Stillinger-Weber (force field) predicts that zinc-blende ZnSe (F-43m) (+2% biaxial strain in the (111) plane) has a lowest optical phonon at the zone centre (negative if imaginary) of 328.7 cm⁻¹.

DFT-PBEsol predicts that Cu (Fm-3m) has a lattice constant a of 3.562 Å, a density of 9.337 g/cm³, a mean distance to the nearest neighbour of 2.519 Å, a shortest distance from Cu to its first shell of neighbours of 2.519 Å and a longest distance from Cu to its first shell of neighbours of 2.519 Å. In the lab, it shows a = 3.615 Å (face-centered cubic, 300 K) and a density of 8.96 g/cm³ (cubic, 298 K).

LAK gives LuPd₂Sb (Fm3̄m) a computed band gap of 0.00 eV.

optB88-vdW predicts that GaBP2 (P-4m2) has an elastic constant C13 of 64.45 GPa, an elastic constant C33 of 216.5 GPa, an elastic constant C44 of 96.74 GPa, a Poisson's ratio (Hill average) of 0.199, a Vickers hardness (empirical estimate) of 12.36 GPa and a longitudinal speed of sound in a polycrystal of 7.657 km/s.